First-principles data

PET-OMAD-S (machine-learned potential) gives cinnabar-type mercury telluride an average volume per atom of 29.9 Å3/atom. As measured, HgTe (F-43m) has a volume of 33.85 Å³/atom (diffraction). DFT (PBE) predicts that Al2Sc3N5 in R-3m (ε_biax = -3% in the (0001) plane) has an average volume per atom of 9.8 Å3/atom. PET-OMat-S+D3(BJ) (machine-learned potential) gives Ga4Tl4SSe7 in Pm (ε_biax = +3% in the (001) plane) an average volume per atom of 28.0 Å3/atom. MACE-MPA-0 (machine-learned potential) predicts that Mo2WTaP4 in Pmm2 has an average volume per atom of 14.5 Å3/atom. DFT (PBEsol) predicts that Cd2Mg2SeTe3 in Fmm2 (ε_biax = +0.8% in the (001) plane) has an average volume per atom of 32.1 Å3/atom. DFT (PBEsol) predicts that AlScN2 in R-3m has an average volume per atom of 9.8 Å3/atom. DFT-LDA gives AlY2InN4 in P-4m2 an average volume per atom of 14.3 Å3/atom. MACE-MPA-0 (machine-learned potential) predicts that CoPt2NiAl4 in Pm has an average volume per atom of 13.5 Å3/atom.